When hexagonal Pd2In intermetallic (P63/mmc, no. 194) is calculated with DFT-PBE, the energy of formation is -0.5 eV/atom. When Pd2In (Pnma) is measured, the formation enthalpy is -181.2 kJ/mol, or -0.6261 eV/atom (powder, 320 K, liquid-tin solution calorimetry). We ran DFT (LDA) on rhombohedral Cu2PF (R-3m, no. 166) (remark: doubtful: it includes the strain energy of another functional's geometry) and found that its energy of formation is -0.5 eV/atom.